DFT-r2SCAN run on Ba₆CeO₈ (barium cerium oxide) in Fm3̄m, (1 0 0) face finished: surface energy = 0.46 J/m2
DFT-HSE06 run on Sc₃AlO₆ (scandium aluminum oxide) in Ia3̄ finished: magnetic moment = 0.00 μB/atom
DFT-r2SCAN run on InMo4O6 in P4/mbm finished: density = 7.35 g/cm³, energy above competing phases = -2 meV/atom, cohesive energy = 5.55 eV/atom, states at Fermi level = 0.36 per eV per atom
DFT-r2SCAN run on Ag2Al2SeS3 in C2 finished: formation energy = -0.87 eV/atom
HSEsol run on Sr₂CdO₂Cl₂ in C2/m finished: volume = 21.1 Å³/atom
Boltzmann equation in r2SCAN+rVV10 run on Y₂GaS (yttrium gallium sulfide) in Cmcm, temperature: 300, grain: 1 finished: mean width of the phonons, as a share of their frequency, at 300 K by the Boltzmann equation in r2SCAN = 1.16 %, share of the lattice thermal conductivity that is tunnelling between modes at 300 K by the Boltzmann equation in r2SCAN = 1.14 %
DFT-HSE06 run on CsAlS₂ (cesium aluminum sulfide) in C2/c finished: calculated band gap = 4.67 eV
r2SCAN+rVV10, Reuss's bound at 300 K run on chalcopyrite CuGaS₂ in I4̄2d finished: Reuss bulk modulus at 300 K by r2SCAN = 85.7 GPa [observed: bulk modulus = 96 GPa]